With DFT (PBEsol), we obtain for the neutral Sb vacancy in InGaSbBi (R3m) (vs. pure elements, 28 atoms/cell) a defect formation energy of 1.3 eV. Calculations on a neutral Se vacancy (next to 3 W) in NbWSe4 (P-6m2) (24-atom cell) with GFN1-xTB (tight binding) yield a density of states within about 0.4 eV of the Fermi level of 0.596 states/eV per atom. With DFT (PBEsol), we obtain for In4AgNi6Pd (Pmm2) a density of states within about 0.4 eV of the Fermi level of 0.752 states/eV per atom. With MACE-MPA-0+D3(BJ) (machine-learned potential), we obtain for YLaGeI2 (R3m) an elastic constant C44 of 11.37 GPa and a Poisson's ratio (Hill average) of 0.300. With DFT (PBEsol), we obtain for a (001) film of NiTaB2 (about 8 Å thick, with iron in place of the outermost nickel) a net moment of 0.1 μB per atom. With DFT (PBE), we obtain for the (0 1 0) surface plane of Co2VTiSi2 (P21/m) (5.5 Å thick film) a surface energy of 2.7 J/m². With r²SCAN+D3(BJ), we obtain for Zn2CdMgO4 (Pm) a hole mass (harmonic mean over directions) of 0.691 m_e. With DFT (r2SCAN), we obtain for a neutral Pb-on-Sn antisite in PbSnSe2 (R-3m) (28-atom cell) a calculated gap between filled and empty levels of 0.000 eV. Calculations on the (10-10) surface plane of Ga2ZnNi (P-3m1) (6.7 Å thick film) with DFT (PBEsol) yield a density of states at the Fermi level of 0.419 states/eV per atom. Calculations on the (010) surface of Ag3In2BiO6 (C2/m) (10.2 Å film) with DFT (PBEsol) yield a mean distance to the nearest neighbour of 2.078 Å, a distance between the film's outermost nuclei of 8.617 Å and a shortest distance between two atoms of 2.015 Å. Calculations on AlInScN3 (P3m1) with PET-MAD-S 1.6 (machine-learned potential) yield an energy of formation of -1.1 eV per atom. Calculations on the neutral Ge vacancy (site 3 of 3) in SnGe3Si2N8 (Pm) (28-atom supercell) with PBE+D3(BJ) yield a net spin moment of the cell of 4 μB and a largest spin moment on one atom of 0.835 μB. With PBE+D3(BJ), we obtain for a sheet of Sb3GaSe4Te2 (Cm) (1L nanosheet) a cleavage energy of 0.5 J/m². With MACE-MPA-0 (machine-learned potential), we obtain for the (0 0 1) surface plane of Cr2MoGe6 (C222) (20.0 Å thick film) a surface energy of 0.8 J/m². With DFT (r2SCAN), we obtain for S substituting for N (next to 1 Cr and 5 Ti) in Ti3CrN4 (P4/mmm) (1 in 16) a lattice constant a of 3.033 Å, a lattice constant c of 8.502 Å, a mean distance from the doped site to its 6 nearest neighbours of 2.319 Å and a change in volume per atom of 3.956 %. Calculations on TlNi2S2 (I4/mmm) with DFT (PBEsol) yield a volume of 17 Å³ per atom. When it is measured, the volume is 18.36 Å³/atom (diffraction).